Q: What does r2SCANh give for FeTi15S32 in Cm?
A: The atomic volume is 19.7 Å3/atom.

Q: What does r²SCAN give for Ce3NpO8 in R-3m?
A: The atomic volume is 13.4 Å3/atom.

Task: estimate the r²SCAN result for Tc2Co3Al in Cmmm.
Answer: atomic volume 12.6 Å3/atom

Task: estimate the PBEsol result for ZrRuSb in F-43m.
Answer: atomic volume 20.5 Å3/atom

Q: What does r2SCAN+D4 give for Bi4CdTe7 in P-3m1?
A: The atomic volume is 34.1 Å3/atom.

Q: What does r²SCAN give for LaPd6Te2 in I4mm?
A: The atomic volume is 20.4 Å3/atom.

Q: What does HSE06 give for Mn16PdCr7O32 in P-1?
A: The atomic volume is 10.9 Å3/atom.

Q: What does r²SCAN give for SrMg11Pt in C2/m?
A: The atomic volume is 23.1 Å3/atom.

Q: What does r²SCAN give for ZrNbW in Imma?
A: The atomic volume is 19.3 Å3/atom.

Task: estimate the r²SCAN result for Na2W2O7 in Cmc21.
Answer: atomic volume 12.6 Å3/atom
When Na2W2O7 (Cmce) is measured, the volume is 14.36 Å³/atom (diffraction).

Q: What does HSEsol give for CaFe2O4-type strontium yttrate?
A: The atomic volume is 14.2 Å3/atom.
As measured, SrY2O4 (Pnma) has a volume of 14.58 Å³/atom (diffraction).

Q: What does r2SCAN0 give for cubic perovskite barium zirconium oxide?
A: The atomic volume is 14.6 Å3/atom.
As measured, it has a volume of 14.73 Å³/atom (diffraction).